{"compound": "CoRu2Si", "space_group": "F-43m", "method": "HSEsol", "magnetic moment per atom [μB per atom]": 1.17}
{"compound": "Mg3Pb4S3Se4", "space_group": "R3m", "method": "DFT (PBEsol)", "remark": "doubtful: the gap is so narrow that the bands may be inverted", "electron band mass [mₑ]": 0.28}
{"compound": "r-boron nitride", "experimental value": "BN (hexagonal (h-BN), P63/mmc): smallest direct gap 6.45 eV (film, doped, 300 K, photocurrent excitation spectroscopy)", "method": "DD-RSH-CAM", "computed direct gap Eg,dir [eV]": 7.508}
{"compound": "B19 MoRh", "space_group": "Pmma", "method": "AM05", "density of states N(E) averaged over approximately EF ± 0.2 eV [states/eV per atom]": 0.792, "⟨vF⟩ [10⁵ m/s]": 5.032}
{"compound": "BiBrPo", "space_group": "P3m1", "method": "rev-vdW-DF2", "E_f [eV per atom]": -0.56}
{"compound": "YScCSe", "space_group": "P63mc", "method": "r2SCAN+rVV10+SOC", "density of states N(E) averaged over approximately EF ± 0.2 eV [states/eV per atom]": 0.035}
{"compound": "Al7As2Bi3Sb2", "space_group": "R3m", "method": "r2SCAN meta-GGA", "volume per atom [Å³ per atom]": 28.6}
{"compound": "ordered RbAuSe0.5S2.5", "space_group": "C2", "method": "TPSS", "remark": "doubtful", "electron band mass [mₑ]": 0.72}
{"compound": "Co3MoNiSi7", "space_group": "Pmm2", "method": "r2SCAN meta-GGA", "unit-cell parameter a [Å]": 3.745, "b-axis length [Å]": 7.684, "unit-cell edge length c [Å]": 5.436, "ρ_calc [g/cc]": 5.605, "mean NN distance [Å]": 2.305}
{"compound": "Co2CuNb", "space_group": "I4/mmm", "system": "on the lattice of MoCo2Cu", "method": "HSE12s", "density of states N(E) averaged over approximately EF ± 0.2 eV [states/eV per atom]": 0.385, "spin polarization near the Fermi level [%]": 3.02, "highest spin moment of any atom [μ_B]": 1.909}
{"compound": "CoGaU", "space_group": "P-62m", "system": "+1.6% biaxial strain in the (0001) plane", "experimental value": "unstrained CoGaU (ZrNiAl type, P-62m): band gap 0 eV (a metal, no gap)", "method": "DFT-LDA", "computed Eg [eV]": 0.00}
{"compound": "Al4InN7Sc2", "space_group": "R3m", "method": "evGW0@r2SCAN", "computed Eg [eV]": 2.80}
{"compound": "Y2ZnIn", "space_group": "Imm2", "method": "PET-MAD-S 1.6 (machine-learned potential)", "total energy with respect to the P4/mmm structure [meV atom⁻¹]": 85.59}
{"compound": "Bi3Ca8O2P", "space_group": "Amm2", "method": "DFT (PBEsol)", "E_f [eV per atom]": -1.61}
{"compound": "C9H5N", "space_group": "P-1", "system": "at 2 GPa", "method": "HISS", "computed Eg [eV]": 4.07}
{"compound": "Cd2PbSSe2", "space_group": "P3m1", "method": "r2SCANh", "computed direct gap Eg,dir [eV]": 1.858}
{"compound": "antimony trioxide", "space_group": "Pccn", "system": "-0.75% uniaxial strain along [001]", "experimental value": "unstrained Sb2O3 (Pccn): highest zone-centre phonon 683 cm⁻¹ (by Raman scattering)", "method": "DFT (PBEsol)", "remark": "without LO-TO splitting", "highest Γ-point phonon frequency [cm-1]": 658}
{"compound": "V5Co", "space_group": "Cmmm", "method": "v2-sregTM", "density of states N(E) averaged over approximately EF ± 0.2 eV [states/eV per atom]": 0.945}
{"compound": "BaF6RbRh", "space_group": "F-43m", "method": "HSE06 hybrid DFT", "volume per atom [Å³ per atom]": 16.1}
{"compound": "Ga8Al4AsPSb10", "space_group": "Cm", "method": "DFT (PBEsol)", "volume per atom [Å³ per atom]": 27.5}
{"compound": "InLu2Si2", "space_group": "Immm", "method": "r2SCAN meta-GGA", "ρ_calc [g/cc]": 8.464, "mean NN distance [Å]": 2.667, "unit-cell parameter a [Å]": 4.152, "b-axis length [Å]": 5.923, "unit-cell edge length c [Å]": 8.312, "average of the 4 shortest interatomic distances from the In site [Å]": 2.743}
{"compound": "Cu2ErLaSi2", "space_group": "P-3m1", "method": "SevenNet-0 (machine-learned potential)", "G_VRH [GPa]": 31.17, "E_Hill [GPa]": 83.73, "elastic constant C11 [GPa]": 153.8, "elastic constant C12 [GPa]": 77.49, "elastic constant C13 [GPa]": 72.09, "elastic constant C33 [GPa]": 89.60}
{"compound": "europium diselenide", "space_group": "P4/nmm", "system": "on the lattice of LaSe2", "method": "HSEsol", "computed Eg [eV]": 0.00}
{"compound": "Fe5Ge7", "space_group": "I4mm", "method": "DFT-LDA", "remark": "doubtful: it includes the strain energy of another functional's geometry", "E_f [eV per atom]": -0.15}
{"compound": "Bi2Co2In", "space_group": "P21/m", "method": "PET-OMat-S (machine-learned potential)", "lowest zone-center optical phonon frequency (negative if imaginary) [cm-1]": 46.54}
{"compound": "Pb3Zn2Te5", "space_group": "Cm", "method": "PET-OMat-S (machine-learned potential)", "remark": "doubtful: it relaxed to a cell whose proportions differ from the given one's by over 8%", "G_VRH [GPa]": 8.74, "E_Hill [GPa]": 23.12, "Voigt-Reuss-Hill Poisson ratio ν_VRH": 0.322, "polycrystalline longitudinal sound velocity [km s⁻¹]": 2.274, "speed of sound (shear waves, polycrystal) [km s⁻¹]": 1.165, "elastic Debye temperature θD [K]": 117.9}
{"compound": "AgCuNi", "space_group": "Imma", "system": "at 4.5 GPa", "method": "r2SCAN meta-GGA", "unit-cell parameter a [Å]": 4.787, "b-axis length [Å]": 4.714, "unit-cell edge length c [Å]": 6.758, "ρ_calc [g/cc]": 10.02, "mean NN distance [Å]": 2.504, "average of the 16 shortest interatomic distances from the Ag site [Å]": 2.822}
{"compound": "MgPb4SSe4", "space_group": "I4/m", "system": "at 3 GPa", "method": "BEEF-vdW", "electron band mass [mₑ]": 0.22}
{"compound": "BeCuGaTe3", "space_group": "Cc", "method": "DFT-LDA", "remark": "doubtful: it includes the strain energy of another functional's geometry", "E_f [eV per atom]": -0.26}
{"compound": "AlPdSr2", "space_group": "R3m", "method": "HSE06 hybrid DFT", "density of states N(E) averaged over approximately EF ± 0.2 eV [states/eV per atom]": 0.681, "⟨vF⟩ [10⁵ m/s]": 4.938, "G_VRH [GPa]": 5.25, "E_Hill [GPa]": 14.61, "elastic constant C11 [GPa]": 38.16, "elastic constant C12 [GPa]": 28.94}
{"compound": "Ba3Ge2Si2", "space_group": "Immm", "method": "r2SCAN meta-GGA", "unit-cell parameter a [Å]": 4.192, "b-axis length [Å]": 5.093, "unit-cell edge length c [Å]": 19.25, "ρ_calc [g/cc]": 4.958, "mean NN distance [Å]": 2.884, "minimum first-shell coordination distance d_min of Si [Å]": 2.415}
{"compound": "BaI4V", "space_group": "P2/m", "system": "spins parallel", "method": "rMS-RPBEl", "magnetic moment per atom [μB per atom]": 0.50}